{"formula": "α-SV3", "xc": "AM05", "DOS near EF (about ±0.4 eV) [states/eV per atom]": 0.842}
{"formula": "AlCaCuSe3", "sg": "Cm", "xc": "r2SCAN", "calculated band-gap energy [eV]": 1.03}
{"formula": "BaAg2SiS3Se", "sg": "Cmm2", "xc": "LDA", "mh* (harmonic average over directions) [m_0]": 0.502}
{"formula": "vanadium(IV) selenide", "sg": "P-3m1", "case": "antiferromagnetic order between adjacent (10-11) planes", "xc": "HSE06+D3(BJ)", "maximum local spin moment [μB]": 0.002}
{"formula": "NbPt5Zn2", "sg": "I4/mmm", "xc": "r2SCAN", "unit-cell parameter a [Å]": 3.966, "c-axis length [Å]": 15.24, "density ρ [g/cm3]": 16.61, "average nearest-neighbour interatomic distance [Å]": 2.699, "smallest first-neighbour distance of zinc [Å]": 2.668, "longest center-to-vertex distance in the Zn coordination polyhedron [Å]": 2.807}
{"formula": "SbTi2", "sg": "P6_3/mmc", "xc": "HSE06", "single-crystal elastic constant C33 [GPa]": 299.0, "single-crystal elastic constant C44 [GPa]": 27.44, "ν_VRH": 0.372, "longitudinal sound speed in the polycrystalline material [km/s]": 5.107, "vt (polycrystal) [km/s]": 2.302, "elastic Debye temperature θD [K]": 295.9}
{"formula": "IrMn", "sg": "P4/mmm", "xc": "LDA", "ΔEf [eV per atom]": -0.16}
{"formula": "Al2HfTi2Zn2", "sg": "C2/m", "case": "+1.5% (001) biaxial strain", "xc": "rMS-RPBEl", "remark": "doubtful: the average over energy may be far from the value at the Fermi level itself, and can even change the other way", "DOS near EF (about ±0.4 eV) [states/eV per atom]": 0.726}
{"formula": "AuPd2Ta", "sg": "I4/mmm", "case": "lattice parameters set to TaPd2Cu values", "xc": "HISS", "compression modulus [GPa]": 336}
{"formula": "LuO6Sc2Y", "sg": "P-3m1", "xc": "LDA", "calculated band-gap energy [eV]": 3.00}
{"formula": "Ge2HfNiRu2", "sg": "P-4m2", "xc": "MACE-MPA-0 (machine-learned potential)", "remark": "without LO-TO splitting", "highest phonon wavenumber at q = 0 (without LO–TO splitting) [cm-1]": 211}
{"formula": "Al4Ni3Ru", "sg": "P4/mmm", "xc": "MACE-MPA-0 (machine-learned potential)", "volume [A^3/atom]": 12.4}
{"formula": "Al2Cu3PdZr2", "sg": "P3m1", "xc": "HSEsol", "DOS near EF (about ±0.2 eV) [states/eV per atom]": 0.256}
{"formula": "C6Cl2N4S2", "sg": "P2_1/c", "xc": "r2SCAN+D3(BJ)-ATM", "volume [A^3/atom]": 15.4, "expt.": "volume = 15.53 Å³/atom (293 K, diffraction)"}
{"formula": "Ba2BiHg2OP", "sg": "Cm", "xc": "r2SCAN", "remark": "doubtful: the cells may differ in a second way, such as a distortion that only some of them made, so their differences needn't come from the stated change", "first-shell ⟨d⟩ at the Hg site [Å]": 2.518}
{"formula": "HfN4NbV2", "sg": "P4/mmm", "xc": "PBEsol", "DOS near EF (about ±0.2 eV) [states/eV per atom]": 0.719, "spin polarization near the Fermi level [%]": 21.25, "maximum local spin moment [μB]": 0.521}
{"formula": "IrRu", "sg": "P-3m1", "xc": "MS-PBEl", "calculated band-gap energy [eV]": 0.00}
{"formula": "GeN4Y2Zn", "sg": "I-42m", "xc": "PBEsol", "single-crystal elastic constant C13 [GPa]": 111.6, "single-crystal elastic constant C33 [GPa]": 156.2, "single-crystal elastic constant C44 [GPa]": 25.48, "ν_VRH": 0.393, "longitudinal sound speed in the polycrystalline material [km/s]": 5.588, "vt (polycrystal) [km/s]": 2.345}
{"formula": "Mg8SSe7", "sg": "P3m1", "case": "-3% (0001) biaxial strain", "xc": "HSE06", "unit-cell parameter a [Å]": 4.070, "c-axis length [Å]": 27.77, "density ρ [g/cm3]": 3.249, "average nearest-neighbour interatomic distance [Å]": 2.516, "smallest first-neighbour distance of magnesium [Å]": 2.441, "longest center-to-vertex distance in the Mg coordination polyhedron [Å]": 2.568}
{"formula": "GaRu4Sc2Sn", "sg": "P4/mmm", "xc": "vdW-DF2", "volume [A^3/atom]": 17.0}
{"formula": "Al2LiNaSe4", "sg": "I-42m", "xc": "LDA", "mh* (harmonic average over directions) [m_0]": 1.113}
{"formula": "Al7Fe2NiRu4", "sg": "C2/m", "xc": "MS-B86bl", "remark": "doubtful: it includes the strain energy of another functional's geometry", "ΔEf [eV per atom]": -0.62}
{"formula": "ThPb", "sg": "I41/amd", "xc": "HSE06", "remark": "doubtful: it includes the strain energy of another functional's geometry", "E − E(P4/mmm) [meV atom⁻¹]": 48.31}
{"formula": "O3RbRu", "sg": "R-3m", "xc": "PBEsol", "DOS near EF (about ±0.2 eV) [states/eV per atom]": 0.474}